Computed values

1. ordered W0.375Mo0.625N in #187, +1.5% [0001] uniaxial strain, lateral dimensions fixed: DFT (PBEsol) calculated band gap 0.00 eV
2. Mo1 S2 Zr1 in #25: DFT (PBE) formation energy -0.96 eV per atom
3. Tl2Li2SnS4 in Ibam: MACE-MPA-0 (machine-learned potential) formation energy -0.73 eV per atom
4. Li1 Pd2 Sn1 in #225: MACE-MPA-0 (machine-learned potential) volume 16.0 Å³ per atom; vs experiment: volume = 15.36 Å³/atom (diffraction)
5. NaAgB2C2 in P-3m1: rev-vdW-DF2 density 5.009 g/cm³, mean distance to the nearest neighbour 1.970 Å, lattice constant a 2.805 Å, lattice constant c 8.587 Å, mean distance from the Na site to its 18 nearest neighbours 2.694 Å
6. Ag2 Al2 Au3 Cu2 in #156: DFT-LDA density of states within about 0.2 eV of the Fermi level 0.276 states/eV per atom
7. Al2 Hf1 Mg1 O6 in #155: PBE0@PBE calculated smallest direct gap 6.198 eV
8. cubic perovskite potassium niobate, biaxial ε_∥ = -2%, (001) plane: MACE-MPA-0 (machine-learned potential) (remark: without LO-TO splitting) highest zone-center phonon 500 cm⁻¹; vs experiment: unstrained KNbO3 (cubic, Pm-3m): highest zone-centre phonon = 826 cm⁻¹ (710 K, LO3 mode, IR reflectance)
9. silicon carbide in #51: non-SCC DFTB (tight binding) volume 11.2 Å³ per atom; vs experiment: SiC (R3m): volume = 10.33 Å³/atom (diffraction)
10. Ba1 Hf1 O6 Sc2 in #123, same cell size and shape as BaAl2HfO6: r2SCAN meta-GGA electron effective mass 0.51 electron masses
11. ordered Si0.5Ge0.5 in #194: DFT (PBEsol) (remark: doubtful: it includes the strain energy of another functional's geometry) energy relative to the P3m1 structure 263.9 meV/atom
12. C3 Ge1 Si3 Sn1 in #156: DFT (PBE) density of states within about 0.2 eV of the Fermi level 0.131 states/eV per atom
13. Au1 S1 Sc1 Te1 in #25: DFT (PBEsol) (remark: without LO-TO splitting) highest zone-center phonon 349 cm⁻¹
14. S4 Sn1 Zr1 in #65, same cell size and shape as VSnS4: DFT (PBEsol) calculated band gap 0.00 eV
15. ScCu3Se3 in R-3, at 5 GPa: r2SCAN meta-GGA lattice constant a 6.677 Å, lattice constant c 18.95 Å, density 6.436 g/cm³, mean distance to the nearest neighbour 2.426 Å, shortest distance from Se to its first shell of neighbours 2.383 Å, longest distance from Se to its first shell of neighbours 2.699 Å; vs experiment: ScCu3Se3 (trigonal, P-3) at ambient pressure: density = 6.5 g/cm³ (X-ray)
16. ordered Hf0.5Ti0.5Si in #65: r2SCAN meta-GGA (remark: doubtful) mean Fermi velocity 4.047 10⁵ m/s
17. MnFePd3Ni3 in Pmm2: vdW-DF (remark: doubtful: it includes the strain energy of another functional's geometry) formation energy -0.05 eV per atom
18. Be2 Ge2 Pb1 in #129: DFT-LDA lattice constant a 4.018 Å, lattice constant c 10.05 Å, density 7.584 g/cm³, mean distance to the nearest neighbour 2.509 Å, shortest distance from Pb to its first shell of neighbours 3.047 Å, longest distance from Pb to its first shell of neighbours 3.291 Å
19. ordered Hf0.25Zr0.75O2 in #38, at a pressure of 15 GPa: mBJ (remark: doubtful) hole mass (harmonic mean over directions) 1.166 m_e
20. WAl5 in P6322: DFT (PBE) bulk modulus 127 GPa
21. Cu1 Li1 O6 Ta2 in #146: DFT (PBE) electron effective mass 0.87 electron masses
22. Ba1 Bi1 Hf1 Sb1 in #160: DFT (PBE) calculated band gap 0.00 eV
23. Co1 Ni3 Si6 Ti2 in #38, uniaxial [001] strain of +2%: MACE-MPA-0 (machine-learned potential) (remark: doubtful: it relaxed to a cell whose proportions differ from the given one's by over 8%) volume 13.8 Å³ per atom
24. alpha-ZrSi in Pnma: vdW-DF-cx density of states within about 0.2 eV of the Fermi level 0.261 states/eV per atom
25. Ag1 Co2 Sn1 in #216: RPBE density of states within about 0.2 eV of the Fermi level 1.319 states/eV per atom, mean Fermi velocity 2.175 10⁵ m/s, spin polarisation near the Fermi level -72.49 %, largest spin moment on one atom 1.657 μB
26. BaAu2Se2 in I4/mmm: DFT-LDA formation energy -0.70 eV per atom
27. PdRhCo4Pt2 in P2/m: MACE-MPA-0 (machine-learned potential) formation energy 0.02 eV per atom
28. Mn1 O8 Sn1 Ta2 in #12, ferromagnetic (001) planes stacked antiferromagnetically: HSE06 hybrid DFT calculated band gap 3.12 eV
29. ordered Hf0.75Zr0.25N in #65, biaxial ε_∥ = +1.5%, (001) plane: DFT (PBEsol) volume 11.7 Å³ per atom
30. ordered GeS0.25Se0.75 in #6, ε_biax = +3.6% in the (001) plane, all other strains zero: rev-vdW-DF2 electron effective mass 0.27 electron masses
31. CoNiAu2Sn4 in P2/m: r2SCAN meta-GGA density of states within about 0.2 eV of the Fermi level 0.451 states/eV per atom
32. Be1 Cd3 S2 Se2 in #156: SCAN calculated smallest direct gap 1.384 eV